DFT results

rock-salt NbC in Fm-3m, +0.75% uniaxial strain along [111]
functional: r2SCAN meta-GGA
remark: without LO-TO splitting
maximum zone-center phonon frequency (no LO-TO splitting): 507 cm^-1
experiment: unstrained NbC (Fm-3m): zone-centre TO phonon 17 THz, or 567 cm⁻¹ (zone-centre optical mode, TO and LO not distinguished)

Sc6P3TeSe2 in #12, on the lattice of Sc6As3TeSe2
functional: SevenNet-0 (machine-learned potential)
remark: without LO-TO splitting
maximum zone-center phonon frequency (no LO-TO splitting): 279 cm^-1

RhAu2Zn3 in #123
functional: DFT (PBEsol)
remark: without LO-TO splitting
maximum zone-center phonon frequency (no LO-TO splitting): 210 cm^-1

Mg4CuGa in I422
functional: PET-OMat-S (machine-learned potential)
remark: without LO-TO splitting
maximum zone-center phonon frequency (no LO-TO splitting): 256 cm^-1

Mg3ScAg4 in #123
functional: SOGGA
remark: without LO-TO splitting
maximum zone-center phonon frequency (no LO-TO splitting): 255 cm^-1

Be2SnSiP4 in #82
functional: DFT (PBEsol)
remark: without LO-TO splitting
maximum zone-center phonon frequency (no LO-TO splitting): 620 cm^-1

Cs3CuF6 in #2, at 6 GPa
functional: SevenNet-l3i5 (machine-learned potential)
remark: doubtful; without LO-TO splitting
maximum zone-center phonon frequency (no LO-TO splitting): 494 cm^-1

WCo in #51, +1.5% biaxial strain in the (001) plane
functional: DFT (PBEsol)
remark: without LO-TO splitting
maximum zone-center phonon frequency (no LO-TO splitting): 267 cm^-1

Sn3Si6C in #44
functional: r2SCAN meta-GGA
remark: without LO-TO splitting
maximum zone-center phonon frequency (no LO-TO splitting): 488 cm^-1

ordered Mg0.25Cd0.75Te in #25, +2.4% shear strain between [001] and [010]
functional: r2SCAN meta-GGA
remark: without LO-TO splitting
maximum zone-center phonon frequency (no LO-TO splitting): 252 cm^-1

Zr4NiCu in #97
functional: r2SCAN meta-GGA
remark: without LO-TO splitting
maximum zone-center phonon frequency (no LO-TO splitting): 218 cm^-1

Ca3Zn3S4Te2 in #156
functional: DFT (PBEsol)
remark: without LO-TO splitting
maximum zone-center phonon frequency (no LO-TO splitting): 347 cm^-1

In3B2AsSb4 in #160
functional: PET-OMAD-S (machine-learned potential)
remark: doubtful: the cell isn't fully relaxed; without LO-TO splitting
maximum zone-center phonon frequency (no LO-TO splitting): 575 cm^-1

PbRuF6 in #148
functional: r2SCAN meta-GGA
remark: doubtful: the run may have ended in a false, metastable or unconverged electronic or spin state; without LO-TO splitting
maximum zone-center phonon frequency (no LO-TO splitting): 599 cm^-1

MgHg2SeTe2 in #156
functional: r2SCAN meta-GGA
remark: without LO-TO splitting
maximum zone-center phonon frequency (no LO-TO splitting): 256 cm^-1

Fe5Ga in #12
functional: r2SCAN meta-GGA
remark: without LO-TO splitting
maximum zone-center phonon frequency (no LO-TO splitting): 317 cm^-1

AgHg2BS4 in I-4, on the lattice of AgHg2BSe4
functional: r2SCAN meta-GGA
remark: without LO-TO splitting
maximum zone-center phonon frequency (no LO-TO splitting): 494 cm^-1

Ta6NiPt in #200
functional: PET-OMat-S (machine-learned potential)
remark: without LO-TO splitting
maximum zone-center phonon frequency (no LO-TO splitting): 251 cm^-1

Ag4Zn2Ga in #65
functional: PET-OMat-S (machine-learned potential)
remark: without LO-TO splitting
maximum zone-center phonon frequency (no LO-TO splitting): 188 cm^-1

ZrV2C2 in #166
functional: SevenNet-0 (machine-learned potential)
remark: without LO-TO splitting
maximum zone-center phonon frequency (no LO-TO splitting): 517 cm^-1

CdMg2S2Se in #160, at 8 GPa
functional: DFT (PBEsol)
remark: without LO-TO splitting
maximum zone-center phonon frequency (no LO-TO splitting): 396 cm^-1

alpha-AgGaO2, +2% uniaxial strain along [11-20], other dimensions held
functional: r2SCAN meta-GGA
remark: without LO-TO splitting
maximum zone-center phonon frequency (no LO-TO splitting): 658 cm^-1
experiment: unstrained AgGaO2 (3-layer polytype, R-3m): highest zone-centre phonon 674 cm⁻¹ (powder, Raman)

PbWF6 in Fm-3m
functional: PET-MAD-S 1.6 (machine-learned potential)
remark: without LO-TO splitting
maximum zone-center phonon frequency (no LO-TO splitting): 601 cm^-1

SrYScTe4 in #10, +1.6% biaxial strain in the (001) plane
functional: HSE06 hybrid DFT
remark: without LO-TO splitting
maximum zone-center phonon frequency (no LO-TO splitting): 223 cm^-1

TaNbV2O10 in #38
functional: r2SCAN meta-GGA
remark: without LO-TO splitting
maximum zone-center phonon frequency (no LO-TO splitting): 998 cm^-1

YPb2 in #63, -1.5% biaxial strain in the (100) plane
functional: DFT (PBEsol)
remark: without LO-TO splitting
maximum zone-center phonon frequency (no LO-TO splitting): 156 cm^-1

Pt5In in #189, +0.8% biaxial strain in the (0001) plane
functional: r2SCAN meta-GGA
remark: without LO-TO splitting
maximum zone-center phonon frequency (no LO-TO splitting): 177 cm^-1

HfAuAl in #194, on the lattice of NbAuAl
functional: HSE06 hybrid DFT
remark: without LO-TO splitting
maximum zone-center phonon frequency (no LO-TO splitting): 347 cm^-1

Pb2TiS3Se3 in #156, on the lattice of Sn2TiS3Se3
functional: r2SCAN+D3(BJ)
remark: without LO-TO splitting
maximum zone-center phonon frequency (no LO-TO splitting): 315 cm^-1

AgBiOSe in #129, +3% biaxial strain in the (110) plane, other dimensions held
functional: SevenNet-l3i5+D3(BJ) (machine-learned potential)
remark: without LO-TO splitting
maximum zone-center phonon frequency (no LO-TO splitting): 411 cm^-1

Bi2As2STe5 in #160
functional: rVV10
remark: without LO-TO splitting
maximum zone-center phonon frequency (no LO-TO splitting): 203 cm^-1

Zr2Ti2PbAs in #107, on the lattice of Zr2Ti2PbSb
functional: r2SCAN meta-GGA
remark: without LO-TO splitting
maximum zone-center phonon frequency (no LO-TO splitting): 275 cm^-1